Formula & Space group & Case & Functional & Volume [Å3/atom] & observed \\
\hline
Br1 Cs1 F2 & P63/mmc & - & r²SCAN+D3(BJ) & 30.5 & - \\
Cu1 Ni4 Zr1 & F-43m & - & MS-B86bl & 12.3 & - \\
Cu3 Sb1 Se4 & I-42m & - & HISS & 22.7 & volume 22.59 Å³/atom (diffraction) \\
C1 Sc6 Sn2 & P-3m1 & - & r²SCAN+rVV10 & 20.5 & - \\
Sc6O & P-31m & at 0.5 GPa & PBEsol & 20.0 & - \\
MgC2 (magnesium acetylide) & P42/mnm & +1% biaxial strain in the (001) plane & LDA & 12.3 & - \\
WTa3C4 & Amm2 & - & r²SCAN+SOC & 13.6 & - \\
Cu1 La1 Sb2 & P4/nmm & - & HSE06 & 24.9 & - \\
Bi1 In2 Sb1 Te4 & P2/m & - & LDA & 30.9 & - \\
Mg2Pd3Sb & P-3m1 & - & PBEsol & 16.3 & - \\
Ta3AlC2 MAX phase & - & at 16 GPa & PBEsol & 12.3 & Ta3AlC2 (P63/mmc) at ambient pressure: volume 13.32 Å³/atom (293 K, diffraction) \\
BaRhGeSi2 & I4mm & - & r²SCAN+SOC & 20.0 & - \\
Hg2Zn2TeS3 & Cm & - & r2SCAN & 24.7 & - \\
Ge1 Ti2 & P4/nmm & - & r²SCAN+SOC & 16.2 & - \\
Au2 Cl1 Cs3 & Immm & - & r2SCAN & 46.3 & - \\
In1 N6 Sc2 Y3 & Cmmm & - & r2SCAN & 13.4 & - \\
Cu1 K1 S1 & Cmcm & - & r2SCAN & 21.5 & - \\
Co1 Y3 Zn2 & P4/mmm & - & r2SCAN & 21.6 & - \\
Ge1 Pd1 Zr1 & P-62m & - & MS-PBEl & 17.0 & - \\
Pb9 Si1 Sn2 & P3m1 & - & HISS & 37.7 & - \\
Au3 Fr1 S2 & P-3m1 & - & r2SCAN & 30.9 & - \\
In1 Zr3 & P63/mmc & - & r2SCAN & 22.5 & In1 Zr3 (Pm-3m): volume 22.18 Å³/atom (diffraction) \\
ordered Al0.25Ga0.75Sb0.5As0.5 & P3m1 & at 4 GPa & r²SCAN+D3(BJ) & 24.2 & - \\
Ag1 Ca2 Sn1 & P4/mmm & - & r²SCAN+SOC & 26.4 & - \\